First-principles data

Formula, Symmetry, Case, experiment, Method, Remark, Result
body-centered cubic Na, -, at 2 gigapascals, -, revTPSS, -, density of states within about 0.2 eV of the Fermi energy 0.424 states/eV per atom; mean Fermi velocity ⟨vF⟩ 10.95 10⁵ m/s
Ru2LuSi2, I4/mmm, at the lattice parameters of LaRu2Si2, -, DFT-PBE, -, density of states within about 0.2 eV of the Fermi energy 0.516 states/eV per atom
Cu2LaSi2, I4/mmm, -, -, PBE+SOC, -, density of states within about 0.2 eV of the Fermi energy 0.280 states/eV per atom
Zr2HfC3, I4/mmm, at the lattice parameters of HfTa2C3, -, DFT (LDA), -, density of states within about 0.2 eV of the Fermi energy 0.127 states/eV per atom
AuIn2, Fm-3m, -, -, DFT-PBE, -, density of states within about 0.2 eV of the Fermi energy 0.352 states/eV per atom; mean Fermi velocity ⟨vF⟩ 11.57 10⁵ m/s; Drude plasma energy ħω_p averaged over directions 7.110 eV; directionally averaged resistivity–mean free path product 11.78 10⁻¹⁶ Ω m²
Ti2AlC MAX phase, P63/mmc, +2% biaxial strain in the (0001) plane, -, DFT-PBEsol, -, density of states within about 0.2 eV of the Fermi energy 0.329 states/eV per atom; E_strained − E_unstrained 11.62 meV atom⁻¹; ⟨σ∥⟩ (tension positive) 6.628 GPa
hcp Mg, P63/mmc, at 2 GPa, -, RPBE, -, density of states within about 0.2 eV of the Fermi energy 0.393 states/eV per atom; mean Fermi velocity ⟨vF⟩ 9.901 10⁵ m/s; Drude plasma energy ħω_p averaged over directions 7.503 eV; basal-plane Drude plasma energy ħω_p 7.288 eV; unscreened plasma frequency along c 7.915 eV; directionally averaged resistivity–mean free path product 10.05 10⁻¹⁶ Ω m²
ordered Hf0.25Zr0.75C, P4/mmm, -, -, DFT-r2SCAN, -, density of states within about 0.2 eV of the Fermi energy 0.127 states/eV per atom
In, I4/mmm, +0.5% biaxial strain in the (001) plane, unstrained In (I4/mmm): plasma energy = 10.9 eV (unrestricted Drude plus two-Lorentz fit), DFT (LDA), -, density of states within about 0.2 eV of the Fermi energy 0.449 states/eV per atom; mean Fermi velocity ⟨vF⟩ 14.89 10⁵ m/s; Drude plasma energy ħω_p averaged over directions 10.54 eV; basal-plane Drude plasma energy ħω_p 10.66 eV; unscreened plasma frequency along c 10.29 eV; directionally averaged resistivity–mean free path product 7.060 10⁻¹⁶ Ω m²
Be, P63/mmc, -2.4% uniaxial strain along [0001], -, DFT-r2SCAN, -, density of states within about 0.2 eV of the Fermi energy 0.061 states/eV per atom; Drude plasma energy ħω_p averaged over directions 6.287 eV; basal-plane Drude plasma energy ħω_p 6.728 eV; unscreened plasma frequency along c 5.297 eV; directionally averaged resistivity–mean free path product 16.93 10⁻¹⁶ Ω m²; product of resistivity and electron mean free path in the ab plane 15.18 10⁻¹⁶ Ω m²
B1 ScP, -, -, -, vdW-DF-C09, -, density of states within about 0.2 eV of the Fermi energy 0.131 states/eV per atom
Al4Sr, I4/mmm, -, -, DFT-PBEsol, -, density of states within about 0.2 eV of the Fermi energy 0.240 states/eV per atom; Hill shear modulus 23.34 GPa; Hill-averaged Young's modulus 61.70 GPa; stiffness matrix element C11 78.57 GPa; stiffness matrix element C12 48.63 GPa; stiffness matrix element C13 35.78 GPa
CdNi3N, Pm-3m, "biaxially strained by +3% in the (001) plane, cell otherwise fixed", -, AM05, -, density of states within about 0.2 eV of the Fermi energy 0.713 states/eV per atom; E_strained − E_unstrained 26.59 meV atom⁻¹; ⟨σ∥⟩ (tension positive) 11.98 GPa
CuAgGe2, P-3m1, -, -, DFT-PBEsol, -, density of states within about 0.2 eV of the Fermi energy 0.354 states/eV per atom; mean Fermi velocity ⟨vF⟩ 9.181 10⁵ m/s; Hill shear modulus 27.75 GPa; Hill-averaged Young's modulus 75.75 GPa; stiffness matrix element C11 124.6 GPa; stiffness matrix element C12 88.63 GPa
Y2Ni3S2, R-3m, at the lattice parameters of Ni3In2S2, -, DFT (LDA), -, density of states within about 0.2 eV of the Fermi energy 0.383 states/eV per atom
L12 TaCo3, Pm-3m, +1% uniaxial strain along [001], -, DFT (LDA), -, density of states within about 0.2 eV of the Fermi energy 1.024 states/eV per atom; mean Fermi velocity ⟨vF⟩ 2.544 10⁵ m/s
C15 ZrZn2, Fd-3m, -2% uniaxial strain along [001], -, DFT-PBEsol, -, density of states within about 0.2 eV of the Fermi energy 1.217 states/eV per atom; Drude plasma energy ħω_p averaged over directions 3.815 eV; basal-plane Drude plasma energy ħω_p 3.834 eV; unscreened plasma frequency along c 3.777 eV; directionally averaged resistivity–mean free path product 9.700 10⁻¹⁶ Ω m²; product of resistivity and electron mean free path in the ab plane 9.521 10⁻¹⁶ Ω m²
D022-Ga3Ti, I4/mmm, -, -, DFT-PBEsol, -, density of states within about 0.2 eV of the Fermi energy 0.356 states/eV per atom; mean Fermi velocity ⟨vF⟩ 5.557 10⁵ m/s; Drude plasma energy ħω_p averaged over directions 4.666 eV; basal-plane Drude plasma energy ħω_p 4.826 eV; unscreened plasma frequency along c 4.329 eV; directionally averaged resistivity–mean free path product 14.22 10⁻¹⁶ Ω m²
hexagonal ReB2, P6_3/mmc, -, -, DFT-PBE, -, density of states within about 0.2 eV of the Fermi energy 0.217 states/eV per atom
Ta2ZrC3, P-3m1, -, -, DFT (LDA), -, density of states within about 0.2 eV of the Fermi energy 0.295 states/eV per atom
antiperovskite La3AlN, Pm-3m, on the lattice of La3InN, -, DFT-PBEsol, -, density of states within about 0.2 eV of the Fermi energy 0.518 states/eV per atom
Au, Fm-3m, at 4.5 gigapascals, -, MS2, -, density of states within about 0.2 eV of the Fermi energy 0.276 states/eV per atom; mean Fermi velocity ⟨vF⟩ 13.62 10⁵ m/s
Lu, P63/mmc, -, -, DFT-PBEsol, -, density of states within about 0.2 eV of the Fermi energy 1.583 states/eV per atom; mean Fermi velocity ⟨vF⟩ 3.317 10⁵ m/s; Drude plasma energy ħω_p averaged over directions 4.391 eV; basal-plane Drude plasma energy ħω_p 3.721 eV; unscreened plasma frequency along c 5.490 eV; directionally averaged resistivity–mean free path product 9.456 10⁻¹⁶ Ω m²
cubic perovskite NiCaH3, -, -, -, AM05, -, density of states within about 0.2 eV of the Fermi energy 0.165 states/eV per atom
Ru5Ir, R32, -, -, DFT-PBE, -, density of states within about 0.2 eV of the Fermi energy 0.868 states/eV per atom
alpha-MoB2, P6/mmm, -, -, DFT-r2SCAN, -, density of states within about 0.2 eV of the Fermi energy 0.475 states/eV per atom; mean Fermi velocity ⟨vF⟩ 6.690 10⁵ m/s
Al5RuTa2, P4/mmm, -, -, LAK, -, density of states within about 0.2 eV of the Fermi energy 0.461 states/eV per atom
InCu2Au, P-3m1, -, -, LAK, doubtful, density of states within about 0.2 eV of the Fermi energy 0.355 states/eV per atom; mean Fermi velocity ⟨vF⟩ 7.542 10⁵ m/s
A15 SnV3, Pm-3n, -, -, PBE+SOC, -, density of states within about 0.2 eV of the Fermi energy 1.475 states/eV per atom
Pd, Fm-3m, +1.5% equibiaxial strain in (001), "unstrained Pd (Fm-3m): plasma energy = 6.5 eV (crystalline, Drude fit), plasma energy = 5.46 eV (Drude fit by eye to infrared optical constants)", DFT (LDA), -, density of states within about 0.2 eV of the Fermi energy 2.125 states/eV per atom; mean Fermi velocity ⟨vF⟩ 2.987 10⁵ m/s; Drude plasma energy ħω_p averaged over directions 7.502 eV; basal-plane Drude plasma energy ħω_p 7.510 eV; unscreened plasma frequency along c 7.486 eV; directionally averaged resistivity–mean free path product 4.045 10⁻¹⁶ Ω m²
TiPbSe3, P4mm, -, -, DFT-PBE, -, density of states within about 0.2 eV of the Fermi energy 0.115 states/eV per atom
L10 CuAu, P4/mmm, -, -, r2SCAN+SOC, -, density of states within about 0.2 eV of the Fermi energy 0.306 states/eV per atom; mean Fermi velocity ⟨vF⟩ 10.68 10⁵ m/s